When SiO2 (C2221) is measured, the volume is 15.08 Å³/atom (diffraction).
Q: What does Tersoff (force field) give for orthorhombic SiO₂ (silicon dioxide) (C222₁)?
A: The mean atomic volume is 15.7 A^3/atom.

Q: What does WC give for cubic LiCu₂Si (Fm-3m)?
A: The near-Fermi-level density of states (DOS, window half-width ≈ 0.2 eV) is 0.224 states/eV per atom and the mean magnitude of the group velocity on the Fermi surface is 10.65 10⁵ m/s.

Task: estimate the PBEsol result for tetragonal Pd₅In₇ (I4mm).
Answer: mean atomic volume 20.1 A^3/atom

Task: estimate the r2SCAN result for orthorhombic SrYCuS₃ (Cmcm).
Answer: hole conductivity effective mass (directional harmonic mean) 0.704 m₀

Q: What does r2SCAN+rVV10+SOC give for monoclinic InGa₂As₂Sb (Cm)?
A: The mean atomic volume is 26.4 A^3/atom.

Task: estimate the HSE06 result for rocksalt hafnium monocarbide (Fm-3m) (+1% biaxial strain parallel to (111)).
Answer: near-Fermi-level density of states (DOS, window half-width ≈ 0.2 eV) 0.099 states/eV per atom, E_strain 4.248 meV atom⁻¹ and average in-plane stress (tensile positive) 5.463 GPa

Q: What does HSE06 give for orthorhombic SrAu₂CuGe (Imm2)?
A: The mean atomic volume is 21.3 A^3/atom.

Task: estimate the PET-OMat-S (machine-learned potential) result for trigonal AuGeSb (P3m1) (remark: doubtful: it relaxed to a cell whose proportions differ from the given one's by over 8%; without LO-TO splitting).
Answer: ω_max(Γ) 134 cm⁻¹

Q: What does r2SCAN give for tetragonal ZrTi₂Ru (P4/mmm)?
A: The ΔE_f is -0.38 eV/atom.

Q: What does LDA give for trigonal Al₃P₂Sb (P3m1) (-2.4% [11-20] uniaxial strain)?
A: The calculated energy band gap is 0.00 eV.

Q: What does WC give for tetragonal Ti₂FeCoAl₈ (I4/mmm)?
A: The net spin moment is 0.07 Bohr magnetons per atom.

Q: What does LDA give for CsLiZnO2 (P3m1)?
A: The hole conductivity effective mass (directional harmonic mean) is 2.369 m₀.

Q: What does MACE-MPA-0 (machine-learned potential) give for orthorhombic SrCaSn₂O₆ (Amm2)?
A: The G_VRH is 63.43 GPa, the E_VRH is 162.1 GPa, the highest Gamma-point phonon wavenumber of the calculated cell is 657.4 cm⁻¹, the mixing enthalpy with respect to Cmcm CaSnO₃ and Cmcm SrSnO₃ is 6.209 meV atom⁻¹, the polycrystalline Poisson's ratio ν (Hill average) is 0.278 and the longitudinal wave velocity of the polycrystalline aggregate is 5.959 km/s.

Task: estimate the HSE06 result for CdHgSSe (P3m1).
Answer: ΔE_f -0.53 eV/atom

Q: What does r2SCAN give for hexagonal CsNdS₂ (P6₃/mmc) (-3% biaxial strain parallel to (0001))?
A: The mean atomic volume is 29.9 A^3/atom.

As measured, unstrained Na2ZrO3 (C2/c) has a refractive index of 1.72 (at 589 nm, least principal value).
Task: estimate the r2SCAN result for monoclinic Na₂ZrO₃ (sodium metazirconate) (C2/c) (at the lattice parameters of Na₂TiO₃).
Answer: lowest zone-centre optic mode frequency (negative when imaginary) 133.3 cm⁻¹, direction-averaged optical dielectric constant 2.975 and directionally averaged long-wavelength refractive index 1.725

Q: What does HSE06 give for orthorhombic SrYCuSe₃ (Cmcm)?
A: The mean atomic volume is 24.6 A^3/atom.

In experiments on ZnS (phase not stated), the electronic permittivity is 5.2 (optical dielectric constant) and the refractive index is 2.356 (298 K). In experiments on ZnS (wurtzite, P63mc), the size of the birefringence is 0.02.
Task: estimate the PBEsol result for 10H-ZnS (P63mc).
Answer: lowest zone-centre optic mode frequency (negative when imaginary) 27.29 cm⁻¹, direction-averaged optical dielectric constant 6.083, directionally averaged long-wavelength refractive index 2.466 and birefringence n_∥ − n_⊥ relative to the optic axis 0.004

Task: estimate the PBEsol result for Sr4AsBiO (I4mm) (on the lattice of Sr4PBiO) (remark: without LO-TO splitting).
Answer: ω_max(Γ) 317 cm⁻¹

Task: estimate the r2SCAN result for tetragonal Pd₂Au₂Sn (I4/mmm).
Answer: ΔE_f -0.26 eV/atom

Task: estimate the PBEsol result for BaAgBiSe3 (P21/m) (remark: doubtful).
Answer: hole conductivity effective mass (directional harmonic mean) 1.258 m₀

Q: What does PBEsol give for monoclinic Ag₂Ga₂S₃Te (C2) ((010) biaxial strain, ε_∥ = +1.5%, ε_⊥ = 0) (remark: without LO-TO splitting)?
A: The ω_max(Γ) is 320 cm⁻¹.

Q: What does HSE06 give for hexagonal TiWCAs (P6₃mc)?
A: The ΔE_f is -0.57 eV/atom.

Q: What does PBEsol+D3(BJ) give for tetragonal Sn₄S₅ (I4/m)?
A: The near-Fermi-level density of states (DOS, window half-width ≈ 0.2 eV) is 0.397 states/eV per atom.

Q: What does r2SCAN+SOC give for rhombohedral HgZn₃S₄ (R3m)?
A: The mean atomic volume is 21.0 A^3/atom.

Q: What does MACE-MPA-0 (machine-learned potential) give for tetragonal Al₄PN₂Sb (P-4m2)?
A: The lowest zone-centre optic mode frequency (negative when imaginary) is 81.16 cm⁻¹.

Task: estimate the AM05 result for tetragonal BaCa₄Cd (P4/mmm) ((001) biaxial strain, ε_∥ = +3%, ε_⊥ = 0).
Answer: lowest zone-centre optic mode frequency (negative when imaginary) 43.03 cm⁻¹

Q: What does LDA+U give for hexagonal NiCN₂ (nickel cyanamide) (P-6m2) (at a pressure of 16 GPa)?
A: The net spin moment is 0.00 Bohr magnetons per atom.

Task: estimate the r2SCAN result for orthorhombic W₄Mo (Fmmm) (+2.4% [010] uniaxial strain).
Answer: first-shell Mo bond distance (max.) 2.782 Å and average transverse strain -0.651 %

Q: What does PET-OMat-S (machine-learned potential) give for rhombohedral Ti₃Cd₂ (R-3m) (at the lattice parameters of Ti₃Al₂) (remark: without LO-TO splitting)?
A: The ω_max(Γ) is 261 cm⁻¹.

Q: What does PBEsol give for trigonal CaCd₂O₃ (P-3m1)?
A: The ΔE_f is -1.74 eV/atom.

Q: What does SCAN give for In4As2NP (Cm)?
A: The calculated energy band gap is 0.00 eV.